{"compound": "GaRuMg", "space_group": "No. 47", "method": "DFT-HSE06", "volume [Å³ per atom]": 17.9}
{"compound": "ZnHfTi₂", "space_group": "No. 139", "method": "r2SCAN+SOC", "volume [Å³ per atom]": 17.3}
{"compound": "ordered In₀.₂₅Al₀.₇₅P₀.₅Sb₀.₅", "space_group": "No. 8", "system": "+1% isotropic strain within the (001) plane", "method": "DFT (LDA)", "volume [Å³ per atom]": 25.4}
{"compound": "NbHfScO₆", "space_group": "No. 163", "method": "DFT-PBEsol", "volume [Å³ per atom]": 11.9}
{"compound": "K6Hg3O", "space_group": "C2/m", "method": "SevenNet-l3i5 (machine-learned potential)", "volume [Å³ per atom]": 39.8}
{"compound": "ZrNH", "space_group": "F-43m", "method": "DFT (LDA)", "volume [Å³ per atom]": 10.1}
{"compound": "ordered RhClI₀.₅Br₁.₅", "space_group": "No. 1", "method": "HSE06+D3", "volume [Å³ per atom]": 26.8}
{"compound": "Ga₃Au₆Nb₂Ta", "space_group": "No. 65", "method": "DFT-r2SCAN", "volume [Å³ per atom]": 17.1}
{"compound": "ZrY₂N₃", "space_group": "No. 164", "system": "at 16 gigapascals", "method": "HSE12s", "volume [Å³ per atom]": 12.5}
{"compound": "Te2Se", "space_group": "R3m", "system": "-1% biaxial strain in the (0001) plane", "method": "r2SCAN+D3(BJ)", "volume [Å³ per atom]": 30.4}
{"compound": "Cs2K2H3Br", "space_group": "Pmmm", "method": "r2SCAN+D4", "volume [Å³ per atom]": 33.2}
{"compound": "Cd₂ZnBe₃S₄Se₂", "space_group": "No. 1", "method": "DFT-HSE06", "volume [Å³ per atom]": 19.2}
{"compound": "VRhBa₂O₆", "space_group": "No. 225", "method": "PBE0-1/3", "volume [Å³ per atom]": 12.2}
{"compound": "Ti₂VSe₆", "space_group": "No. 148", "method": "HSE06+D3(BJ)", "volume [Å³ per atom]": 19.8}
{"compound": "In2Ga2TeSe2S", "space_group": "Cm", "method": "r2SCAN+rVV10", "volume [Å³ per atom]": 27.8}
{"compound": "CsCl₃", "space_group": "No. 166", "method": "PET-OMat-S (machine-learned potential)", "volume [Å³ per atom]": 35.2}
{"compound": "Nb2GaB", "space_group": "Cm", "method": "DFT-PBEsol", "volume [Å³ per atom]": 14.8}
{"compound": "NiMn₂Cr", "space_group": "No. 225", "system": "+1.2% isotropic strain within the (001) plane", "method": "DFT-r2SCAN", "volume [Å³ per atom]": 13.9}
{"compound": "V₆CN₅", "space_group": "No. 38", "method": "PET-MAD-S 1.6 (machine-learned potential)", "volume [Å³ per atom]": 9.3}
{"compound": "AgPd₃Hf₂", "space_group": "No. 99", "method": "LAK", "volume [Å³ per atom]": 18.2}
{"compound": "GaMo₄C₂As", "space_group": "No. 187", "method": "DFT-r2SCAN", "volume [Å³ per atom]": 13.4}
{"compound": "cinnabar-type CdTe", "space_group": "P3121", "method": "SOGGA", "volume [Å³ per atom]": 29.9, "measured": "CdTe (F-43m): volume 34.01 Å³/atom (diffraction)"}
{"compound": "K2Mg2PBi", "space_group": "P4mm", "method": "DFT-PBEsol", "volume [Å³ per atom]": 28.6}
{"compound": "IrMnBr₆", "space_group": "No. 148", "method": "DFT-HSE06", "remark": "doubtful", "volume [Å³ per atom]": 26.6}
{"compound": "V₂SnO₆", "space_group": "No. 15", "method": "DFT-r2SCAN", "volume [Å³ per atom]": 11.4}
{"compound": "CuPtW", "space_group": "No. 129", "system": "+2% isotropic strain within the (110) plane", "method": "DFT-HSE06", "volume [Å³ per atom]": 14.5}
{"compound": "ordered NiSn₁.₂₅Ge₀.₇₅", "space_group": "No. 215", "system": "uniaxial [001] strain of +1.6%", "method": "DFT (LDA)", "volume [Å³ per atom]": 17.7}
{"compound": "InB₃N₃As", "space_group": "No. 156", "method": "DFT-r2SCAN", "volume [Å³ per atom]": 12.3}
{"compound": "Zn₃BeSe₂Te₂", "space_group": "No. 25", "method": "SevenNet-l3i5 (machine-learned potential)", "volume [Å³ per atom]": 24.9}
{"compound": "Cu3P2", "space_group": "P-4m2", "method": "r2SCAN+SOC", "volume [Å³ per atom]": 13.7}
{"compound": "Ba₂NH", "space_group": "No. 164", "method": "DFT-r2SCAN", "volume [Å³ per atom]": 23.0, "measured": "Ba2NH (R-3m): volume 23.97 Å³/atom (293 K, diffraction)"}
{"compound": "Al₆P₅As", "space_group": "No. 21", "system": "uniaxial [010] strain of +0.8%", "method": "GFN1-xTB (tight binding)", "volume [Å³ per atom]": 21.5}